First-principles data

tetragonal MnRh2Sb by DFT (PBEsol) => net magnetization 1.04 μ_B/atom
La4NiPdN4 (Cmmm, No. 65), (001) biaxial strain, ε = +2.4% by r2SCAN meta-GGA => unit-cell edge length a 5.420 Å, cell parameter along the b axis 12.79 Å, unit-cell edge length c 5.203 Å, mass density 7.152 g/cm³, mean distance to the closest neighbouring atom 2.199 Å, shortest bond length from Pd to its first coordination sphere 2.121 Å
Bi2GeO5 (Cmc21) by DFT (PBEsol) => E_f -1.52 eV per atom
TaVTi2Se8 (P-1, No. 2) by r2SCAN meta-GGA (remark: doubtful: it includes the strain energy of another functional's geometry) => E_f -1.10 eV per atom
C24H12Cl4N4O2S8 (P-1, No. 2), P = 1.5 GPa by DFT-LDA => N(E) within ~0.4 eV of EF 0.072 states/eV per atom
Zr2NbB6 (R-3m) by PET-OMat-S (machine-learned potential) (remark: without LO-TO splitting) => top zone-centre optical mode 764 1/cm
Mn4FeRu3Ni4Sn4 (P-43m, No. 215) by BEEF-vdW => net magnetization 1.19 μ_B/atom
Y2Li2In (P4/mbm, No. 127) by DFT (PBEsol) => frequency of the lowest Γ-point optical mode (negative values denote imaginary frequencies) 56.00 1/cm
Li2ThAs2 (P-3m1) by r2SCAN+SOC => electron effective mass m* 0.61 m_e
C17H10N5O8Te4 (P-1, No. 2) by optB88-vdW (remark: doubtful: it includes the strain energy of another functional's geometry) => E_f -0.07 eV per atom
Mo2Co3Ni3 (P-6m2, No. 187) by r2SCAN meta-GGA => volume 11.4 Å3/atom
Ta7In (Cmmm, No. 65), P = 3 GPa by WC => N(E) within ~0.2 eV of EF 0.784 states/eV per atom
Pd5Cu2Sb (I4/mmm, No. 139) by OFR2 (remark: doubtful: it includes the strain energy of another functional's geometry) => E_f -0.25 eV per atom
InGa4AlN6 (P3, No. 143) by PET-OMAD-S (machine-learned potential) => frequency of the lowest Γ-point optical mode (negative values denote imaginary frequencies) 123.1 1/cm
MoAu5 (Cmmm) by DFT (PBEsol) (remark: not the ground state) => E_f 0.25 eV per atom
Ge3Si (P21/m), -1% biaxial strain in the (001) plane by DFT-LDA => frequency of the lowest Γ-point optical mode (negative values denote imaginary frequencies) 53.17 1/cm
Ta2Cu3 (I4/mmm) by MACE-MPA-0 (machine-learned potential) => volume 14.5 Å3/atom
CH3SnNO (Pnma) by r2SCAN+D3(BJ) => E_f -0.16 eV per atom
Mg2ZnHgSe4 (Cm, No. 8), uniaxial strain ∥ [100]: +2%, transverse dimensions constant by r2SCAN meta-GGA => calculated bandgap energy 1.40 eV
Hf3Ge2 (P4/mbm), -2.4% biaxial strain in the (001) plane by DFT (PBEsol) => N(E) within ~0.2 eV of EF 0.675 states/eV per atom, ΔE vs. the undeformed cell 17.34 meV per atom, mean in-plane normal stress in the tension-positive convention -6.549 GPa
MgInAlTe4 (I-4, No. 82) by PET-OMAD-S (machine-learned potential) => volume 32.7 Å3/atom
Ge2N2O (Cmc2_1, No. 36), uniaxially strained by -1% along [010] by DFT (PBEsol) => direction-averaged hole mass mh (harmonic mean) 1.541 m_e, ΔE vs. the undeformed cell 0.671 meV per atom, uniaxial tensile stress (negative in compression) -1.335 GPa
W4Cr3 (R-3m, No. 166) by SevenNet-0 (machine-learned potential) => compression modulus 277 GPa
ordered Sn0.2Ge0.2Si0.6 (C2/m, No. 12) by GFN1-xTB (tight binding) => volume 24.2 Å3/atom
Ru3Ge (P6_3/mmc, No. 194) by PET-OMat-S (machine-learned potential) => volume 14.1 Å3/atom
Hf3Zr2WN6 (P3m1, No. 156) by PET-OMAD-S (machine-learned potential) => volume 11.2 Å3/atom
ordered Sn0.375Ge0.3125Si0.3125 (P3m1, No. 156), (0001) biaxial strain, ε = -1% by GFN1-xTB (tight binding) => ΔE vs. the undeformed cell 1.861 meV per atom, mean in-plane normal stress in the tension-positive convention -1.115 GPa
Hf2MnFeIr2Al2 (P-4m2, No. 115) by PET-OMat-S (machine-learned potential) => polycrystalline shear modulus in the Voigt-Reuss-Hill approximation 89.92 GPa, Hill-averaged Young's modulus 232.8 GPa, elastic stiffness constant C11 309.4 GPa, elastic stiffness constant C12 130.1 GPa, elastic stiffness constant C13 128.0 GPa, elastic stiffness constant C33 310.8 GPa
C2H6Br5SeTa (Cmc2_1, No. 36) by PET-OMat-S+D3(BJ) (machine-learned potential) => compression modulus 10 GPa
CuMnO2 (P-1, No. 2), uniaxially strained by +2% along [100] by mBJ => highest spin magnetic moment among all atomic sites 3.566 μB [lab value: unstrained CuMnO2 (triclinic, magnetically ordered, P-1): ordered moment = 3.05 μB (powder, for Mn, earlier neutron diffraction)]
InNi8CuSn2 (P3m1, No. 156) by r2SCAN+rVV10 => N(E) within ~0.4 eV of EF 0.790 states/eV per atom
SbSe2 (C2/m, No. 12), (001) biaxial strain, ε = -1% by HSE06+D3 => volume 27.3 Å3/atom